## triclinic Bi4O2(SO4)S3 in No. 2
r2SCAN+rVV10 results
calculated E_gap: 1.89 eV

## trigonal Sc2Zr3O4N2I4 in No. 164
HSE results
calculated E_gap: 2.06 eV

## ZnInSbTe in R3m
r2SCAN+rVV10 results
calculated E_gap: 0.67 eV

## hexagonal Co4SbTe3 in No. 194
r²SCAN results
calculated E_gap: 0.00 eV

## monoclinic MgBe2H6 in No. 15
HSE results
calculated E_gap: 6.12 eV

## Li2MgAs2 in P63mc
r2SCAN+rVV10 results
calculated E_gap: 0.00 eV

## orthorhombic ordered W0.5Mo0.5O3 in No. 19
HSE results
calculated E_gap: 4.18 eV

## cubic Ca2SnS4 in No. 227
DD-r2SCANH with spin-orbit coupling results
calculated E_gap: 1.97 eV
expt.: Ca2SnS4 (orthorhombic): band gap = 2.32 eV

## rhombohedral YRhW3O12 in No. 148
an optimally tuned hybrid with spin-orbit coupling results
calculated E_gap: 4.55 eV

## orthorhombic LaCo2As3 in No. 57
r2SCAN+rVV10 results
calculated E_gap: 0.00 eV

## monoclinic CuTcO3 in No. 9
r2SCAN+U results
calculated E_gap: 0.64 eV

## schiavinatoite (NbBO4)
HSE results
calculated E_gap: 4.24 eV

## Cu2MoO3 in Pm
r²SCAN results
calculated E_gap: 0.00 eV

## triclinic Pr2B4O8ICl in No. 1
HSE results
remark: 4f levels left out
calculated E_gap: 3.67 eV

## Ta2Cr2C3 in R-3m
r²SCAN results
calculated E_gap: 0.00 eV

## rhombohedral BiAtO2 in No. 166
HSE results
calculated E_gap: 0.00 eV

## B2 CsAu
r²SCAN results
calculated E_gap: 1.32 eV
expt.: band gap = 2.5 eV

## PbGeO4 in P2/c
HSE results
calculated E_gap: 1.60 eV

## monoclinic Cs3HSe2O8 in No. 12
HSE results
calculated E_gap: 6.07 eV

## triclinic AgZnAlO3 in No. 1
r²SCAN results
calculated E_gap: 0.27 eV

## tetragonal Sr5CaRu3H18 in No. 119
HSE results
calculated E_gap: 3.65 eV

## rhombohedral Li3Sc3MgCu4Ga4 in No. 160
GGA-PBEsol results
calculated E_gap: 0.00 eV

## orthorhombic BeAlAsTe in No. 31
r2SCAN+rVV10 results
calculated E_gap: 1.93 eV

## AgSbS2 in P4122
HSE results
calculated E_gap: 0.87 eV
expt.: AgSbS2 (miargyrite, monoclinic, Cc): band gap = 1.72 eV (powder, diffuse reflectance spectroscopy)